{"formula": "SrIr3Ga2", "sg": "P6/mmm", "xc": "WC", "remark": "doubtful", "density of states within about 0.2 eV of the Fermi energy [states/eV per atom]": 0.525}
{"formula": "NpAl3", "sg": "Pm-3m", "case": "uniaxial strain ∥ [110]: +4.5%", "xc": "r2SCAN", "remark": "not the ground state", "density of states within about 0.2 eV of the Fermi energy [states/eV per atom]": 0.519, "average Fermi velocity [10⁵ m/s]": 5.035, "spin polarisation of the electronic states near the Fermi level [%]": 11.59, "largest atomic spin magnetic moment [Bohr magnetons]": 3.668, "strain energy [meV per atom]": -30.15, "uniaxial stress σ (positive in tension) [GPa]": 4.252, "experiment": "NpAl3 (Pm-3m): ordered moment = 1.3 μB (for Np, roughly, at a low temperature, by neutron diffraction and Mössbauer spectroscopy, on a polycrystal)"}